Simulation summary

r2SCAN meta-GGA gives NiCr₇N₈ (P4/mmm, No. 123) a bulk modulus K of 267 GPa.
r2SCAN+rVV10 gives HgZn₇S₈ (P3m1, No. 156) a bulk modulus K of 78 GPa.
r2SCAN meta-GGA predicts that MgNi3N (Pm-3m) has a bulk modulus K of 189 GPa.
r2SCAN+rVV10 gives Te-I a bulk modulus K of 25 GPa. In experiments on Te (P3121), the bulk modulus is 24 GPa.
r2SCAN+U predicts that K₉Ni₅Sn₅O₁₉ (P1, No. 1) has a bulk modulus K of 101 GPa.
r2SCAN meta-GGA predicts that HfTi2N3 (Cmmm) has a bulk modulus K of 279 GPa.
DFT (PBEsol) gives Ta₄CN₃ (P6₃/mmc, No. 194) a bulk modulus K of 352 GPa.
r2SCAN meta-GGA predicts that Zr₃SiN (Cmcm, No. 63) has a bulk modulus K of 170 GPa.
DFT (PBEsol) predicts that Cs2RuRh3Sb4 (C222) has a bulk modulus K of 40 GPa.
DFT (PBEsol) gives rock-salt ScN (Fm-3m) a bulk modulus K of 214 GPa. In the lab, it shows a bulk modulus of 221 GPa (powder, synchrotron XRD in a diamond anvil cell to 53.9 GPa).
r2SCAN+rVV10 gives Na₂Al₂Si₂Te₂Se₅S (P1̄, No. 2) a bulk modulus K of 21 GPa.
r2SCAN+rVV10 gives Bi₁₂MoSb₁₁Te₃₆ (P1, No. 1) a bulk modulus K of 30 GPa.
r2SCAN+rVV10 gives Rb₆PtTe₂ (Immm, No. 71) a bulk modulus K of 14 GPa.
r2SCAN meta-GGA gives Nb₂₄As₁₇S₁₀ (Cm, No. 8) a bulk modulus K of 142 GPa.
r2SCAN meta-GGA predicts that ThAgPO (C2/m, No. 12) has a bulk modulus K of 116 GPa.
r2SCAN meta-GGA predicts that SrAl2C2 (Pnma) has a bulk modulus K of 123 GPa.
r2SCAN meta-GGA gives Y₂₃Ir₂₀ (P3̄m1, No. 164) a bulk modulus K of 115 GPa.
r2SCAN meta-GGA gives GdCuO₂ (R3̄m, No. 166) a bulk modulus K of 123 GPa.
r2SCAN+U gives YBi₃O₆ (P2₁/c, No. 14) a bulk modulus K of 36 GPa.
r2SCAN meta-GGA predicts that V₄Os (P4₂/mmc, No. 131) has a bulk modulus K of 245 GPa.
r2SCAN meta-GGA gives ScCo₂Si (Fm3̄m, No. 225) a bulk modulus K of 163 GPa.
r2SCAN+rVV10 predicts that ScInS3 (P3m1) has a bulk modulus K of 40 GPa.
r2SCAN meta-GGA predicts that Ni₅PdAl₂ (P4/mmm, No. 123) has a bulk modulus K of 198 GPa.
r2SCAN+rVV10 predicts that As₄S₃ (P2₁3, No. 198) has a bulk modulus K of 11 GPa. Experimentally, As4S3 (β, Pnma) has a bulk modulus of 17 GPa (298 K, isothermal).
r2SCAN meta-GGA gives Y2Ge3O9 (P63/m) a bulk modulus K of 78 GPa.
r2SCAN meta-GGA predicts that Th4Fe4AlSi3 (P4mm) has a bulk modulus K of 76 GPa.
r2SCAN+rVV10 predicts that Mg₄TeSe₃ (Pmn2₁, No. 31) has a bulk modulus K of 47 GPa.
r2SCAN meta-GGA predicts that ZnInAl₄As₅Te (Pmc2₁, No. 26) has a bulk modulus K of 67 GPa.
r2SCAN meta-GGA gives Li3Ga3As4O12 (P21212) a bulk modulus K of 45 GPa.
r2SCAN meta-GGA predicts that Ca₁₂Ga₁₁Si₁₂AsN₃₆ (P1, No. 1) has a bulk modulus K of 167 GPa.
r2SCAN meta-GGA predicts that Hg₃Ga₂Sn₆I₁₄Br₂Cl₈ (P1̄, No. 2) has a bulk modulus K of 7 GPa.
r2SCAN+rVV10 predicts that LaI₂F (I4/m, No. 87) has a bulk modulus K of 13 GPa.